DFT results

| compound | symmetry | system | theory | remark | result | experiment |
|---|---|---|---|---|---|---|
| trigonal Ga3In9S5Se6Te | P31m, #157 | - | PBE+D3 | - | directionally averaged hole effective mass (harmonic mean) 0.213 mₑ | - |
| hexagonal hafnium nitride (HfN) | P63/mmc, #194 | - | WC | doubtful | average Fermi velocity 5.075 10⁵ m/s | - |
| ZrCoNiSi2 | I-4m2 | Hf substituting for Zr, 1 in 5 | DFT-PBEsol | - | mean density of states in a window of roughly ±0.4 eV centred on EF 0.652 states/eV per atom; spin polarisation near the Fermi level 1.72 %; largest local magnetic moment (spin contribution) 0.395 Bohr magnetons | - |
| Si4Ge3C | P-43m | As substituting for Ge, 1 in 12 | DFT-PBE | doubtful | mean density of states in a window of roughly ±0.4 eV centred on EF 0.132 states/eV per atom | - |
| ordered In0.5Ga0.5S | - | Cd substitutional on Ga in a sheet, substituted fraction x = 1/9 | DFT-PBEsol | doubtful | electron affinity 5.9 eV | - |
| rock-salt PbTe | Fm-3m | (001) surface, 19.3 Å film | WC | doubtful: it includes the strain energy of another functional's geometry | surface energy γ 0.2 J m⁻² | - |
| YCI | C2/m | sheet, 1 layer | vdW-DF-cx | - | mean density of states in a window of roughly ±0.2 eV centred on EF 0.280 states/eV per atom | - |
| orthorhombic B2Ru3Y | Cmmm, #65 | Zr substitutional on Y, doped at 1 in 6, biaxially strained by -1.6% in the (10-10) plane | DFT (LDA) | - | mean density of states in a window of roughly ±0.4 eV centred on EF 0.631 states/eV per atom | - |
| CsCl-type rubidium chloride (110) surface | - | 11.0 Å thick | HSE06@PBE | - | calculated minimum direct energy gap 5.535 eV | bulk RbCl (Fm-3m): band gap = 8.29 eV |
| trigonal platinum ditelluride (PtTe2) | P-3m1, #164 | neutral interstitial O atom, supercell of 27 atoms | PBE+D3(BJ) | - | mean density of states in a window of roughly ±0.4 eV centred on EF 0.358 states/eV per atom | - |
| rhombohedral ClO3Rb | R3m, #160 | - | DFT-PBE | - | cell volume per atom 20 A^3/atom | volume = 17.51 Å³/atom (diffraction) |
| monoclinic GeN8Si4Sn | Pm, #6 | neutral N antisite on the Si site (site 4 of 4), supercell of 28 atoms | DFT-PBE | - | total spin magnetic moment of the cell 1 Bohr magnetons; largest local magnetic moment (spin contribution) 0.338 Bohr magnetons | - |
| orthorhombic C3GeSi3Sn | Pmm2, #25 | - | MACE-MPA-0 (machine-learned potential) | - | bulk modulus 136 GPa | - |
| trigonal AlAs6Ga4In | P3m1, #156 | neutral As vacancy (site 1 of 6), supercell of 36 atoms | DFT-PBEsol | - | average outward breathing displacement of the defect's nearest neighbours -0.293 Å; maximum atomic displacement in the host lattice 0.495 Å | - |
| hexagonal ordered W0.5Mo0.5O2 | P-6m2, #187 | neutral Mo self-interstitial, supercell of 24 atoms | DFT (LDA) | - | largest local magnetic moment (spin contribution) 0.001 Bohr magnetons | - |
| trigonal BInP2 (11-20) surface | P3m1, #156 | 3.7 Å thick | PBE+D3(BJ) | - | calculated bandgap energy 0.9 eV | - |